First-principles data

With PBE+D3(BJ), we obtain for monoclinic HfVS<sub>4</sub> (P2/m) a density of states within about 0.2 eV of the Fermi level of 0.460 states/eV per atom, a spin polarisation near the Fermi level of 87.12 % and a largest spin moment on one atom of 1.020 μB.
Calculations on tetragonal InPb (I-4m2) with MACE-MPA-0 (machine-learned potential) yield a volume of 30.8 Å³ per atom.
Calculations on the (100) surface of LiZrSiP (P4/nmm) (3.5 Å film) with LDA yield an electron affinity of 3.59 eV.
Calculations on an isolated sheet of Mo4TeSeS6 with PBE yield an energy of mixing from Mo2SeS3 and Mo2TeS3 as such sheets of 1.328 meV/atom.
With PET-OMat-S (machine-learned potential), we obtain for the (001) surface of iron pyrite (FeS<sub>2</sub>) (d<sub>slab</sub> = 10.6 Å) a surface energy of 0.97 J/m².
Calculations on a sheet of Sn2GeSe6 (C2/m) (1 layer) with SevenNet-0+D3(BJ) (machine-learned potential) yield a formation energy of -0.28 eV per atom.
Calculations on Al replacing Si (Al<sub>Si</sub>) in tetragonal HfNiSi (I-4m2) (-0.75% biaxial strain in the (001) plane (indexed on the ordered cell), 1 in 8) with PBE yield a computed widest gap near the Fermi level of 0.551 eV and a computed gap between filled and empty levels of 0.000 eV.
In the lab, the (11-20) surface of ZnO (P63mc) shows an electron affinity of 4.38 eV ((11-20) face). With LDA, we obtain for the (11-20) surface of wurtzite ZnO (P63mc) (4.9 Å film) an electron affinity of 4.89 eV.
With r2SCAN, we obtain for In substituting for Sn in NbSnS2 (P63/mmc) (1 in 8) a density of states within about 0.4 eV of the Fermi level of 0.367 states/eV per atom.
Calculations on a (110)-oriented orthorhombic TiVGe<sub>2</sub>Si<sub>2</sub> surface (F222) (d<sub>slab</sub> = 8.2 Å) with PBEsol yield a surface energy of 2.24 J/m².
Calculations on a (11-20)-oriented trigonal AuCuSnBi surface (P3m1) (d<sub>slab</sub> = 6.7 Å) with PBE yield a mean distance to the nearest neighbour of 2.706 Å, a distance between the film's outermost nuclei of 4.719 Å and a shortest distance between two atoms of 2.637 Å.
With HSE06, we obtain for As replacing S (As<sub>S</sub>) in a sheet of MoSSe (25% As substitution) (remark: doubtful) a net spin moment of the cell of 0.998 μB.
Calculations on a (010)-oriented monoclinic IrCu<sub>5</sub>Al<sub>4</sub> surface (C2/m) (d<sub>slab</sub> = 8.0 Å) with PBEsol yield a computed band gap of 0.00 eV.
With PBE, we obtain for rhombohedral ordered Mg<sub>3</sub>As<sub>1.5</sub>P<sub>0.5</sub> (R-3m) a hole mass (harmonic mean over directions) of 0.491 m_e.
Calculations on neutral antisite Mo on the Se sublattice (Mo<sub>Se</sub>) (next to 3 Mo) in hexagonal NbMoSe<sub>4</sub> (P-6m2) (supercell of 24 atoms) with rev-vdW-DF2 yield a mean outward shift of the defect site's first shell of neighbours of -0.162 Å and a largest shift of a host atom of 0.183 Å.
With PET-OMAD-S (machine-learned potential), we obtain for Cd2As3P (C2) a transverse speed of sound in a polycrystal of 1.939 km/s and an elastic Debye temperature of 223.4 K.
With MACE-MPA-0 (machine-learned potential), we obtain for Ga3As2PO12 (C2) a transverse speed of sound in a polycrystal of 2.548 km/s and an elastic Debye temperature of 341.4 K.
Calculations on a neutral vacancy on the Sc sublattice (V<sub>Sc</sub>) in rock-salt ScN (Fm-3m) (32-atom simulation cell, Sc-rich chemical potentials) with PET-OMAD-S (machine-learned potential) yield a formation energy of 9.75 eV.
Calculations on the (110) surface of VFeSb (F-43m) (10.1 Å film) with PBEsol (remark: doubtful) yield a mean distance to the nearest neighbour of 2.370 Å, a distance between the film's outermost nuclei of 8.557 Å and a shortest distance between two atoms of 2.212 Å.
As measured, the (110) surface of GaSb (F-43m) has an electron affinity of 4.06 eV (single crystal, (110) face, photoelectric threshold minus gap). Calculations on a (110)-oriented zinc-blende GaSb surface (F-43m) (d<sub>slab</sub> = 17.1 Å) with PBEsol yield an electron affinity of 4.01 eV.
With PBE, we obtain for LiHFePO5 (P-1) (remark: not the ground state) a largest spin moment on one atom of 3.871 μB.
Calculations on Br replacing Se (Br<sub>Se</sub>) in trigonal CdZnSSe (P3m1) (1/9 substitution) with r2SCAN yield a substitution energy of 0.88 eV.
With PET-OMat-S (machine-learned potential), we obtain for a (100)-oriented orthorhombic CsCNS surface (Pnma) (d<sub>slab</sub> = 11.9 Å) a surface energy of 0.08 J/m².
Calculations on orthorhombic W<sub>2</sub>Mo (Fmmm) with PBE yield a density of states within about 0.2 eV of the Fermi level of 0.488 states/eV per atom and a mean Fermi velocity of 7.861 10⁵ m/s.
Calculations on the (010) surface of Al3PAsSb (Cm) (4.1 Å film) with PBE (remark: doubtful: it includes the strain energy of another functional's geometry) yield a surface energy of 0.56 J/m².
With PBEsol, we obtain for In substituting for Ba in BaSnO2 (P4mm) (25% In) a lattice constant a of 4.051 Å, a lattice constant c of 4.529 Å, a mean distance from the doped site to its 4 nearest neighbours of 2.248 Å and a change in volume per atom of 2.759 %.
Calculations on a (100)-oriented orthorhombic ZrVP surface (Pnma) (d<sub>slab</sub> = 6.6 Å) with PBEsol yield a surface energy of 2.60 J/m².
Calculations on a neutral vacancy on the S sublattice (V<sub>S</sub>) (site 2 of 4) in monoclinic AgCu<sub>3</sub>As<sub>4</sub>S<sub>4</sub> (Pm) (supercell size: 24 atoms, reference: pure elements) with PBEsol yield a formation energy of 2.14 eV.
Calculations on trigonal GeSi<sub>3</sub>C<sub>3</sub>Sn (P3m1) with PBE+D3 yield a density of states within about 0.4 eV of the Fermi level of 0.147 states/eV per atom.
With PBEsol, we obtain for TaVRu2 (P4/mmm) a density of states within about 0.2 eV of the Fermi level of 0.976 states/eV per atom and a mean Fermi velocity of 3.489 10⁵ m/s.
Calculations on neutral antisite Ti on the Nb sublattice (Ti<sub>Nb</sub>) in tetragonal TiTaNbC<sub>3</sub> (I4mm) (supercell size: 30 atoms, reference: pure elements) with PET-OMat-S (machine-learned potential) yield a formation energy of -0.88 eV.
Calculations on a neutral Ni vacancy in CoNiCu (I4mm) (27-atom cell) with PBEsol yield a mean outward shift of the defect site's first shell of neighbours of -0.028 Å and a largest shift of a host atom of 0.057 Å.